Calculated properties

monoclinic NH4BeF3 (ammonium trifluoroberyllate) (space group P21/c) by r²SCAN+rVV10 -> atomic volume 8.8 Å3/atom [lab value: NH4BeF3 (Pc): volume = 9.49 Å³/atom (diffraction)]
monoclinic Sr2GdMoO6 (space group P21/c) by r²SCAN+U -> atomic volume 14.2 Å3/atom